* Ru₂PdAl₃ (space group Cmmm, no. 65): r2SCAN average DOS within approximately ±0.2 eV of the Fermi level 0.198 states/eV per atom, Drude ħω_p (rms average over x, y and z) 4.959 eV, product of resistivity and electron mean free path, averaged over directions 16.37 10⁻¹⁶ Ω m²
* ordered Ga₀.₅Al₀.₅P₀.₇₅Sb₀.₂₅ (space group Cmm2, no. 35): r²SCAN+SOC computed electronic band gap 0.77 eV
* Sn₃CSi (space group R3m, no. 160): r2SCAN enthalpy of formation 0.58 eV/atom
* GaAl₂N₃ (space group Immm, no. 71), +1.5% biaxial strain in the (010) plane: HSE06 computed electronic band gap 3.96 eV; vs experiment: GaAl2N3 (alloy, P63mc): band gap 4.87 eV (film, optical transmittance and reflectance)
* SrMg₂Zn₂ (space group C2/m, no. 12): PBEsol ρ(300 K) 17.6 μΩ·cm
* FeAu (space group P4/nmm): OFR2 (remark: doubtful: it includes the strain energy of another functional's geometry) enthalpy of formation 0.08 eV/atom
* MgCaO2 (space group R-3m): r2SCAN (remark: without LO-TO splitting) highest phonon wavenumber at q = 0 (without LO–TO splitting) 529 cm-1
* SrPdGe3 (space group I4mm): r²SCAN+rVV10 average DOS within approximately ±0.2 eV of the Fermi level 0.358 states/eV per atom
* ordered Sc₀.₅Al₀.₅N (space group P4̄m2, no. 115), -2% biaxial strain in the (001) plane: TASK computed electronic band gap 3.19 eV
* scandium orthoaluminate (space group R3̄c, no. 167): HSE06 computed Eg^dir 5.782 eV
* VMoGe₄ (space group C2/m, no. 12): r2SCAN average DOS within approximately ±0.2 eV of the Fermi level 0.382 states/eV per atom, Drude ħω_p (rms average over x, y and z) 3.545 eV, product of resistivity and electron mean free path, averaged over directions 17.56 10⁻¹⁶ Ω m²
* tellurium (space group P3₁21, no. 152), +3% shear strain between [0001] and [1-100]: LDA (remark: doubtful: it relaxed to a cell whose proportions differ from the given one's by over 8%) strain-induced change in total energy 4.661 meV atom⁻¹, shear stress σs 1.583 GPa
* TlInBi2O8 (space group C2/m): r2SCAN mean In–neighbor distance (6 nearest neighbors) 2.165 Å, mean Tl–neighbor distance (6 nearest neighbors) 2.275 Å
* CdAlGaSe₃Te (space group P1, no. 1): r²SCAN+SOC volume 27.9 Å^3/atom
* BaZnGe (space group P6̄m2, no. 187): PBEsol (remark: doubtful) ρ(300 K) 126.0 μΩ·cm
* RbKCa2P2 (space group P4mm): WC hole effective mass mh* harmonically averaged over directions 0.930 m₀
* ordered Ta₀.₅Nb₁.₅CP (space group P3m1, no. 156): HSE06 computed electronic band gap 0.00 eV
* Li₂AgF₃ (space group Immm, no. 71): vdW-DF3-opt1 volume 10.7 Å^3/atom
* AuCuSb2 (space group Amm2): r2SCAN enthalpy of formation 0.05 eV/atom
* YNi₃Zn₂ (space group Cmmm, no. 65): r²SCAN-L (remark: doubtful: it includes the strain energy of another functional's geometry) enthalpy of formation -0.40 eV/atom
* Pt2Ag5 (space group C2/m): HSEsol+SOC volume 16.1 Å^3/atom
* R-phase bismuth iron oxide, -1% biaxial strain in the (10-10) plane: HSE06 min. optical phonon freq. at Γ (imag. as negative) 74.43 cm-1
* Y₅InN₆ (space group P2/m, no. 10): r2SCAN (remark: without LO-TO splitting) highest phonon wavenumber at q = 0 (without LO–TO splitting) 581 cm-1
* ScAgCuIn (space group F4̄3m, no. 216): r2SCAN unit-cell parameter a 6.566 Å, mass per unit volume 7.773 g cm⁻³, ⟨dNN⟩ 2.843 Å
* antiperovskite Sr₃SnO, +1.6% uniaxial strain along [001], other dimensions held: r2SCAN min. optical phonon freq. at Γ (imag. as negative) 80.79 cm-1
* AgIn₃As₂Se₂ (space group P4̄m2, no. 115): WC enthalpy of formation -0.28 eV/atom
* Li₂PbGeS₃Se (space group Cm, no. 8), -1% biaxial strain in the (010) plane: r2SCAN (remark: without LO-TO splitting) highest phonon wavenumber at q = 0 (without LO–TO splitting) 390 cm-1
* BaPdO₃ (space group C2/m, no. 12): r2SCAN (remark: doubtful) hole effective mass mh* harmonically averaged over directions 2.404 m₀
* SrCuIn₂Ge (space group I4mm, no. 107): r2SCAN enthalpy of formation -0.42 eV/atom
* SrClI (space group P4/nmm, no. 129): revM11 computed Eg^dir 9.677 eV
* KBTiO4 (space group I-4): PET-OMat-S (machine-learned potential) (remark: doubtful: the cell is unstable against strain in DFT) single-crystal elastic constant C44 10.05 GPa, νH 0.310, longitudinal sound speed in the polycrystalline material 5.856 km/s, aggregate shear-wave velocity VS 3.070 km/s, Debye temperature from elastic constants 412.8 K
* ordered Ba₀.₅Ca₀.₅BiO₂I (space group Amm2, no. 38): HSE06 (remark: doubtful: two programs disagree under PBEsol) mean Ba–neighbor distance (4 nearest neighbors) 2.637 Å